HSE06 run on Cu3N in Pm-3m, Na substituting for Cu, 1 in 24 finished: theoretical widest DOS gap near the Fermi level EF = 0.977 eV, theoretical energy gap between occupied and unoccupied states = 0.977 eV; vs expt.: undoped Cu3N (anti-ReO3, Pm-3m): optical gap 1.92 eV (UV-vis absorption)
HSE06 run on Na2BiInSe4 in P2/m, neutral Na vacancy (site 2 of 2), 32-atom cell finished: theoretical widest DOS gap near the Fermi level EF = 1.204 eV, theoretical energy gap between occupied and unoccupied states = 0.000 eV
r2SCAN0 run on GdVO4 in I41/amd finished: theoretical widest DOS gap near the Fermi level EF = 5.464 eV, theoretical energy gap between occupied and unoccupied states = 5.464 eV, largest local magnetic moment (spin contribution) = 6.807 μ_B
LC-ωPBE run on monoclinic trirhenium nonaiodide in No. 11 (remark: doubtful: the cells may be in different spin or electronic states, so their differences needn't come from the stated change) finished: theoretical widest DOS gap near the Fermi level EF = 5.387 eV, theoretical energy gap between occupied and unoccupied states = 5.387 eV
rVV10 run on 2H-WS2 in P63/mmc, Zr substituting for W, 1 in 8 finished: theoretical widest DOS gap near the Fermi level EF = 0.424 eV, theoretical energy gap between occupied and unoccupied states = 0.000 eV; vs expt.: undoped WS2 (P63/mmc): band gap 1.35 eV (indirect)
DD-RSH-CAM run on orthorhombic strontium tin oxide in No. 74, Ba substitutional on Sr, 12.5% Ba doping finished: theoretical widest DOS gap near the Fermi level EF = 4.457 eV, theoretical energy gap between occupied and unoccupied states = 4.457 eV; vs expt.: undoped SrSnO3 (Pnma): band gap 4.1 eV
PBEsol run on orthorhombic NbVO₅ in No. 31 finished: theoretical widest DOS gap near the Fermi level EF = 1.699 eV, theoretical energy gap between occupied and unoccupied states = 1.699 eV
HSE06+D3(BJ) run on trigonal Hf₃Sn₂S₇Se₃ in No. 156, As substitutional on Se (site 3 of 3), site fraction 1/9 finished: theoretical widest DOS gap near the Fermi level EF = 0.501 eV, theoretical energy gap between occupied and unoccupied states = 0.000 eV
r2SCAN+rVV10 run on galena (PbS) in Fm-3m, I substituting for S, 1 in 16 finished: theoretical widest DOS gap near the Fermi level EF = 0.548 eV, theoretical energy gap between occupied and unoccupied states = 0.000 eV; vs expt.: undoped PbS (Fm-3m): band gap 0.39 eV (300 K)
HSE06 run on monoclinic Pb₇S₂Se₂Te₃ in No. 12 finished: theoretical widest DOS gap near the Fermi level EF = 0.892 eV, theoretical energy gap between occupied and unoccupied states = 0.892 eV
mTASK run on 21R-carborundum, Na substitutional on Si (site 6 of 7), 3.57% Na doping finished: theoretical widest DOS gap near the Fermi level EF = 0.880 eV, theoretical energy gap between occupied and unoccupied states = 0.817 eV; vs expt.: undoped SiC (21R, R3m): band gap 2.86 eV (4.2 K, indirect, exciton gap (exciton binding energy not added))
HSE06 run on scheelite-type YVO4 in I41/a finished: theoretical widest DOS gap near the Fermi level EF = 4.397 eV, theoretical energy gap between occupied and unoccupied states = 4.397 eV; vs expt.: YVO4 (I41/amd): optical gap 4.0 eV (approximate absorption edge)